Computed values

SevenNet-l3i5+D3(BJ) (machine-learned potential) gives a neutral S monovacancy (site 1 of 2) in ordered CdS0.25Se0.75 (P3m1) (relative to the pure elements, supercell of 48 atoms) an E_f of 2.84 eV.
MS-B86bl predicts that Ba2Cu2Cd2S5 (C2/m) has a calculated largest Eg near the Fermi energy of 1.410 eV and a calculated occupied-unoccupied gap of 1.410 eV. Measurements on it find a band gap of 2.21 eV (UV-vis diffuse reflectance).
HSE06 gives Si substituting for Ge in Hf3Ti2Ge3 (P63/mcm) (1 in 12) an electronic density of states near the Fermi level (within about 0.4 eV) of 0.378 states/eV per atom.
HISS predicts that Mo substituting for Fe in rhombohedral BiFeO3 (R3c) (1 in 6) (remark: doubtful) has a calculated largest Eg near the Fermi energy of 2.336 eV.
HSE06 gives the UBi2O6(11-20) surface (P-3m1) (3.9 Å thick) a calculated lowest direct bandgap of 3.825 eV.
PBEsol predicts that H substituting for O (site 1 of 3) in Bi2SO6 (C2/c) (2.78% H) has a total spin moment ms of the cell of 1 μ_B and a maximum site-projected spin moment of 0.165 μ_B.
BEEF-vdW predicts that Ba substituting for K (9-fold site) in K2HZnSbS4 (P-1) (1 in 8) has a substitution energy of -0.50 eV.
BEEF-vdW gives a neutral Pd vacancy in TiPt9Pd2 (P4/mmm) (24-atom cell) an electronic density of states near the Fermi level (within about 0.4 eV) of 1.057 states/eV per atom.
r²SCAN+SOC gives a neutral Ru-on-Ta antisite in LaTa2Ru3 (P4/mmm) (24-atom cell, from the pure elements) (remark: doubtful: it includes the strain energy of another functional's geometry) an E_f of 2.33 eV.
PBEsol predicts that Lu substituting for Y in Y2Si2O7 (P21/m) (1 in 8) (remark: doubtful: the cell isn't fully relaxed) has a substitution energy of 0.29 eV.
PBEsol predicts that the (110) surface of TiV2Mo (F-43m) (8.6 Å film) has a surface formation energy of 2.43 J m-2.
r2SCAN gives TiVNi2Si4 (I4/mmm) a lattice parameter a of 5.305 angstrom, a c of 6.890 angstrom, a density ρ of 5.627 g cm⁻³, an average nearest-neighbor distance of 2.546 angstrom and an average distance from Si to its 12 nearest neighbors of 2.582 angstrom.